GGA-PBEsol gives HfSn2S5Se [P3m1, #156] a hole effective mass (harmonic mean over directions) of 0.310 mₑ.
r²SCAN predicts that iron pyrite (FeS2) has a volume per atom of 13.1 A^3/atom. Experiment gives it a volume of 13.24 Å³/atom (diffraction).
GGA-PBEsol predicts that Ga3AlSb3As [Pm, #6] has a volume per atom of 27.2 A^3/atom.
mTASK gives CsLiMgO2 [C2/m] a computed band gap of 5.90 eV.
LDA gives BaMg4Sn2Si [P4/mmm] a volume per atom of 25.1 A^3/atom.
GGA-PBEsol predicts that LuAu4Sn [P6/mmm, #191] has a volume per atom of 19.6 A^3/atom.
DD-PBE0 predicts that SnWMoS6 [Cm, #8] (+2% uniaxial strain along [010], other dimensions held) has a computed band gap of 0.64 eV.
r²SCAN predicts that Pt5Al [P-62m, #189] has a softest optical mode frequency at q = 0 (negative if unstable) of 65.92 1/cm.
rVV10 predicts that ScInSb2S6 [R3m, #160] (+1.5% biaxial strain in the (0001) plane) has a softest optical mode frequency at q = 0 (negative if unstable) of -30.09 1/cm.
SevenNet-l3i5 (machine-learned potential) gives Al7P4Sb2As [P1] a volume per atom of 23.7 A^3/atom.
GGA-PBEsol gives PbSi7C2Ge6 [Imm2, #44] a bulk elastic modulus of 72 GPa.
GGA-PBEsol predicts that Co2ZnSn [Fm-3m, #225] (+2.4% biaxial strain in the (110) plane, other dimensions held) has a softest optical mode frequency at q = 0 (negative if unstable) of 151.1 1/cm.
LAK predicts that Hg3HfTi2N6 [C2/m, #12] (remark: doubtful) has a conduction-band effective mass of 0.42 mₑ.
PET-OMat-S (machine-learned potential) gives HgCd5Se2Te4 [P3m1, #156] a volume per atom of 34.2 A^3/atom.
GGA-PBEsol gives γ-TaNO (-4.5% uniaxial strain along [001]) a static dielectric constant κ of 43.3.
GGA-PBEsol predicts that NaIrTe2 [P6_3/mmc, #194] (-1.5% biaxial strain in the (0001) plane) has a strain energy of 4.576 meV/atom and an avg. in-plane stress (+ = tension) of -1.915 GPa.
GGA-PBEsol predicts that TiRuRhAl [P4mm, #99] has a volume per atom of 13.7 A^3/atom.
r²SCAN gives ScRhAu2 [P4/mmm, #123] (-3% uniaxial strain along [110]) a softest optical mode frequency at q = 0 (negative if unstable) of 91.70 1/cm.
DSH+SOC gives Cd4Hg2Se2TeS3 [C2] (at 6 GPa) a computed band gap of 1.43 eV.
HSE gives Ba2Zn4AlGaSn2 [Amm2, #38] a computed band gap of 0.00 eV.
LDA gives AgCuSi [F-43m, #216] a volume per atom of 15.3 A^3/atom.
LDA predicts that Cu4TiTe4 [I-42m] has a volume per atom of 22.7 A^3/atom.
DD-r2SCANH predicts that CsRbH4N2 [Pm, #6] (-3% biaxial strain in the (001) plane) has a computed minimum direct band gap of 5.241 eV.
r2SCAN+D3(BJ)-ATM predicts that ScNbO4 [C2/c, #15] has a conduction-band effective mass of 1.55 mₑ.